[PET-OMat-S (machine-learned potential)] VTiCN (11-20) surface (space group R3m, No. 160), slab thickness = 4.4 Å: E_surf = 2.7 J/m^2
[DFT (r2SCAN)] TaW (010) surface (space group Cmme, No. 67), slab thickness = 9.2 Å: E_surf = 2.9 J/m^2
[DFT (PBEsol)] VW₂ (001) surface (space group Fmmm, No. 69), slab thickness = 19.5 Å: E_surf = 3.3 J/m^2
[PET-OMAD-S (machine-learned potential)] zinc-blende InP (110) surface, slab thickness = 18.7 Å: E_surf = 0.7 J/m^2 [experiment: surface energy = 0.86 J/m² (single crystal, (110) face, indentation bend fracture)]
[DFT (PBEsol)] Ti₃Co₃GeSi₂ (space group P31m, No. 157) (remark: doubtful: the average over energy may be far from the value at the Fermi level itself, and can even change the other way): mean density of states in a window of roughly ±0.4 eV centred on E_F = 0.722 states/eV per atom
[r²SCAN+rVV10] Heusler MnNi₂Sb (space group Fm-3m, No. 225): magnetization M = 1.1 μB per atom [experiment: saturation moment per atom = 0.805 μB (low-temperature magnetization)]
[PBE+U] ordered Mg₀.₈Zn₀.₂O (space group C2/m, No. 12), Cu replacing Mg (Cu_Mg) (site 2 of 2), substitution level 1/20: total spin moment per cell = 1 Bohr magnetons, highest spin moment of any atom = 0.699 Bohr magnetons
[HSE06@PBE] scheelite-type ZrGeO₄ (001) surface, slab thickness = 5.3 Å: CBM depth below vacuum = 3.1 eV